1. WRu3 [Pmmm]: PBEsol (remark: without LO-TO splitting) highest zone-center phonon frequency 206 cm-1
2. MnRu2Co [No. 44], on the lattice of MnFe2Co: PBE mean distance to the nearest neighbour 2.358 Å, mean distance from the Ru site to its 8 nearest neighbours 2.505 Å
3. K2HfF6 [C2/c], +2% biaxial strain in the (001) plane: PBE calculated band gap 6.9 eV
4. YLaAl2O6 [No. 146], on the lattice of YLuAl2O6: r2SCAN hole mass (harmonic mean over directions) 1.908 m_e
5. Sr2HfSnO6 [No. 87]: PBEsol density 7.072 g/cm³, mean distance to the nearest neighbour 2.164 Å, lattice constant a 5.698 Å, lattice constant c 8.221 Å, shortest distance from Sn to another atom 2.058 Å
6. NiCuAl2 [No. 123], +3% uniaxial strain along [001]: PBEsol lattice constant a 2.852 Å, lattice constant c 6.064 Å, density 5.934 g/cm³, mean distance to the nearest neighbour 2.501 Å, shortest distance from Cu to its first shell of neighbours 2.568 Å, longest distance from Cu to its first shell of neighbours 3.032 Å
7. ordered CdSe0.5Te0.5 [No. 115], +1% biaxial strain in the (001) plane: optB88-vdW (remark: without LO-TO splitting) highest zone-center phonon frequency 158 cm-1
8. MgSnN2 [No. 156]: PET-OMat-S (machine-learned potential) shear modulus (Hill average) 59.18 GPa, Young's modulus (Hill average) 150.8 GPa, elastic constant C11 207.2 GPa, elastic constant C12 82.40 GPa, elastic constant C13 57.13 GPa, elastic constant C33 195.4 GPa
9. wurtzite SiC: PBE volume 10 Å³/atom; vs observed: volume = 10.34 Å³/atom (diffraction)
10. ordered Sn0.5Ge0.5Se [No. 166], +3.6% uniaxial strain along [11-20]: r2SCAN volume 25 Å³/atom
11. HfNiSi2 [No. 51]: PBE volume 15 Å³/atom
12. AuAgSe [Pmmm], at 15 GPa: WC volume 20 Å³/atom
13. CdPbO2, ultrathin sheet, +2% biaxial strain in its plane: PBEsol mean distance to the nearest neighbour 2.239 Å, height between the outermost atoms 1.571 Å, shortest distance from Pb to its first shell of neighbours 2.372 Å, longest distance from Pb to its first shell of neighbours 2.372 Å
14. Ga2AlAs3 [No. 44]: PBE+D3(BJ) calculated band gap 0.9 eV
15. L10 NiCu, -1.6% biaxial strain in the (001) plane: LDA mean Fermi velocity 3.217 10⁵ m/s, energy relative to the unstrained cell 3.974 meV/atom, mean in-plane stress, positive in tension -4.244 GPa
16. Ti3VO8 [No. 71]: WC largest spin moment on one atom 0.700 μB
17. Ni5AuZn6 [No. 47], +3% biaxial strain in the (100) plane, other dimensions held: SevenNet-0 (machine-learned potential) (remark: doubtful: it relaxed to a cell whose proportions differ from the given one's by over 8%) energy relative to the unstrained cell 17.77 meV/atom, mean in-plane stress, positive in tension 6.872 GPa
18. CsBrF6 [No. 148], -2.25% uniaxial strain along [0001], other dimensions held: PBEsol static dielectric constant 6
19. Ba2TiRuO6 [No. 225], started as Fm-3m: PBE net magnetic moment 0.2 μB/atom
20. CuI [No. 129]: vdW-DF-cx (remark: doubtful: it includes the strain energy of another functional's geometry) energy relative to the zinc blende structure -9.52 meV/atom
21. Ta2CrN3 [P-62m], at 6 GPa: PBEsol volume 10 Å³/atom
22. VBr3, ultrathin sheet, +1% biaxial strain in its plane: LAK net magnetic moment 0.5 μB/atom
23. ZrSnS2Se2, sheet, -1.2% biaxial strain in its plane: PBE work function 5.9 eV
24. In3AlN4 [R-3m]: PBEsol volume 11 Å³/atom